Task: estimate the DFT-r2SCAN result for TbRh3In2 (P-3m1, No. 164).
Answer: volume per atom 17 Å^3/atom

Q: What does DFT-r2SCAN give for TlCu3S3 (Pm-3n, No. 223)?
A: The volume per atom is 19 Å^3/atom.

Q: What does DFT-r2SCAN give for Ca5Sb2Te2 (C2/m, No. 12)?
A: The volume per atom is 37 Å^3/atom.

Q: What does DFT-r2SCAN give for LiPdBi (I4mm)?
A: The volume per atom is 19 Å^3/atom.

Q: What does DFT-r2SCAN give for KNa2AsO4 (I-42m)?
A: The volume per atom is 15 Å^3/atom.

Task: estimate the DFT-r2SCAN result for LiSrN (P42/mmc, No. 131).
Answer: volume per atom 18 Å^3/atom

Task: estimate the DFT-r2SCAN result for Th2Ru (I4/mcm) (no spin).
Answer: volume per atom 25 Å^3/atom

Task: estimate the PBE0 result for SrMgHf7O16 (P1, No. 1) (NM calculation).
Answer: volume per atom 12 Å^3/atom

Q: What does r2SCAN+rVV10 give for CdBe2Te3 (Fdd2, No. 43)?
A: The volume per atom is 26 Å^3/atom.

Task: estimate the DFT-r2SCAN result for Y2AuSn (Amm2, No. 38).
Answer: volume per atom 26 Å^3/atom

Task: estimate the r2SCAN+rVV10 result for HoClF2 (Pnma, No. 62).
Answer: volume per atom 14 Å^3/atom

Task: estimate the r2SCAN+rVV10 result for HgGeTe (Pnma, No. 62).
Answer: volume per atom 30 Å^3/atom

Task: estimate the DFT-r2SCAN result for Ag2AuBr6 (P21/c).
Answer: volume per atom 30 Å^3/atom

Task: estimate the DFT-r2SCAN result for La2MgTiO6 (R-3).
Answer: volume per atom 12 Å^3/atom
In the lab, La2MgTiO6 (P21/c) shows a volume of 12.10 Å³/atom (diffraction).

Task: estimate the DFT-r2SCAN result for Ru4AlGe3 (P4/mmm, No. 123).
Answer: volume per atom 13 Å^3/atom

Q: What does DFT-r2SCAN give for CaTa2N4 (Cmcm)?
A: The volume per atom is 12 Å^3/atom.

Task: estimate the r2SCAN+rVV10 result for In7RhSe20 (P1, No. 1).
Answer: volume per atom 28 Å^3/atom

Task: estimate the r2SCANh result for Sr15CaGe16O48 (Fm-3m, No. 225).
Answer: volume per atom 11 Å^3/atom

Task: estimate the r2SCAN+rVV10 result for B2 LaMg.
Answer: volume per atom 31 Å^3/atom
Experimentally, it has a volume of 31.29 Å³/atom (diffraction).

Task: estimate the DFT-r2SCAN result for Pu2Al3Si4 (Cmce).
Answer: volume per atom 18 Å^3/atom

Q: What does DFT-r2SCAN give for BaBi2O5 (Cmcm, No. 63)?
A: The volume per atom is 18 Å^3/atom.

Task: estimate the HSE06+D3 result for Cd3BeS4 (I-42m, No. 121).
Answer: volume per atom 21 Å^3/atom

Q: What does DFT-r2SCAN give for LuNiSi2 (Cmcm)?
A: The volume per atom is 15 Å^3/atom.

Q: What does DFT-r2SCAN give for Nd3IO7 (Cmc21, No. 36) (NM calculation)?
A: The volume per atom is 15 Å^3/atom.